Calculated properties

cesium silver gold selenide (CsAgAu₂Se₂) (No. 12), biaxially strained by -0.8% in the (001) plane | r2SCAN meta-GGA (remark: doubtful) | electron effective mass 0.38 m_e
TiTa₂Mo₅ intermetallic (No. 139), [110] axis strained uniaxially by +1.6% | PBEsol+SOC | calculated band gap 0.00 eV
chromium telluride (Cr₃Te₄) (No. 148) | SevenNet-0 (machine-learned potential) | bulk modulus 20 GPa [measured: Cr3Te4 (C2/m): bulk modulus = 43 GPa (powder, synchrotron XRD in diamond anvil cell to 30 GPa)]
potassium palladium zinc chloride (K₂PdZn₂Cl₈) (No. 12) | HSE06 hybrid DFT (remark: doubtful: it includes the strain energy of another functional's geometry) | formation energy -1.39 eV/atom
C (Fd-3m) | HSE06@PBE | calculated band gap 5.25 eV [measured: band gap = 5.45 eV (diamond, 298 K)]
cadmium lead fluoride (CdPbF₆) (No. 148) | DFT (PBEsol) | formation energy -1.85 eV/atom
SrTa₂O₆ (strontium metatantalate) (No. 162), biaxially strained by -1.2% in the (101̄0) plane | MACE-MPA-0+D3(BJ) (machine-learned potential) | energy relative to the unstrained cell 2.291 meV/atom | mean in-plane stress, positive in tension -2.139 GPa
Co3Pd2 (P4/mmm) | PBEsol+DMFT | calculated band gap 0.00 eV
magnesium cadmium zinc telluride (MgCd₂ZnTe₄) (No. 160), 20% unlike-species pairs, R3m ordering | DFT-LDA (remark: doubtful: it includes the strain energy of another functional's geometry) | energy relative to the R3m order with 40% unlike pairs 1.465 meV/atom
WCo2Ni (P4/mmm) | DFT (PBEsol) | lattice constant a 3.612 Å | lattice constant c 3.461 Å | density 13.25 g/cm³ | mean distance to the nearest neighbour 2.501 Å
BaGe2 (P6/mmm) | DFT (PBEsol) | bulk modulus 43 GPa
M'-gadolinium orthotantalate | r2SCAN meta-GGA | magnetic moment 1.17 μB/atom [measured: GdTaO4 (C2/c): saturation moment per atom = 1.147 μB (powder, saturating magnetisation at 2 K and 9 T)]
Pb₄Se₇TeZn₄ (No. 156) | DFT-LDA (remark: doubtful: the gap is so narrow that the bands may be crossed or inverted) | calculated band gap 0.13 eV
La₄Ir₃Zn intermetallic (No. 25), [100] axis strained uniaxially by +3% | vdW-DF-cx | density of states within about 0.2 eV of the Fermi level 0.666 states/eV per atom
CoIr3Ge2 (P3m1) | PET-OMat-S (machine-learned potential) | volume 14.5 Å³/atom
RbZnBi (P4/nmm) | PET-MAD-S 1.6 (machine-learned potential) | shear modulus (Hill average) 11.81 GPa | Young's modulus (Hill average) 29.35 GPa | elastic constant C11 39.96 GPa | elastic constant C12 10.30 GPa | elastic constant C13 12.38 GPa | elastic constant C33 24.59 GPa
N-niobia | DFT (PBEsol) | electron effective mass 0.64 m_e [measured: Nb2O5 (α): electron mass = 4 m_e (oxygen-deficient, n-type, Seebeck effect)]
galena (PbS) (Fm-3m), -0.5% biaxial strain in the (110) plane | PET-MAD-S 1.6 (machine-learned potential) | volume 26.6 Å³/atom [measured: unstrained PbS (Fm-3m): volume = 26.15 Å³/atom (diffraction)]
TiMnV4Mo2 (Pmmn), -1.6% biaxial strain in the (001) plane | r2SCAN meta-GGA | volume 13.7 Å³/atom
scandium yttrium aluminum oxide (Sc₂YAlO₆) (No. 148) | SevenNet-0 (machine-learned potential) (remark: without LO-TO splitting) | highest zone-center phonon 636 cm-1
Ag₂GeSe₈SiSn₂ (No. 5), biaxially strained by -1% in the (010) plane | DFT (PBEsol) | density of states within about 0.4 eV of the Fermi level 0.357 states/eV per atom | energy relative to the unstrained cell 0.224 meV/atom | mean in-plane stress, positive in tension -0.137 GPa
Ba2Ca2Zn2AsPBi2 (Cm), at 3 GPa | r2SCAN meta-GGA | calculated smallest direct gap 0.577 eV
lanthanum copper germanide (LaCuGe) (No. 194), with the lattice vectors of YbCuGe | r²SCAN-L | density of states within about 0.2 eV of the Fermi level 0.407 states/eV per atom
barium cadmium oxide (BaCdO₂) (No. 129) | HSE06 hybrid DFT | calculated band gap 2.28 eV